Computed values

r2SCAN meta-GGA run on NaMnTe2 [No. 7] finished: volume = 30.9 Å³/atom
GGA-PBE run on wurtzite-derived BeCN2 finished: volume = 6.2 Å³/atom
r2SCAN meta-GGA run on magnesium dimolybdate (MgMo2O7) [No. 84] finished: volume = 35.7 Å³/atom; vs expt.: MgMo2O7 (P21/c): volume = 15.68 Å³/atom (diffraction)
r2SCAN meta-GGA run on Lu2Sc7Cl11 [Amm2] finished: volume = 27.3 Å³/atom
GGA-PBE run on Si3B3O9(BO3) [No. 1] finished: volume = 27.5 Å³/atom
GGA-PBE run on barium digermanide (BaGe2) [No. 212] finished: volume = 28.6 Å³/atom; vs expt.: BaGe2 (I41/amd): volume = 27.93 Å³/atom (diffraction)
r2SCAN+rVV10 run on CsNbO3 [P4mm] finished: volume = 17.7 Å³/atom; vs expt.: CsNbO3 (P21/c): volume = 18.67 Å³/atom (diffraction)
r2SCAN meta-GGA run on Lu2Pt [No. 62] finished: volume = 23.1 Å³/atom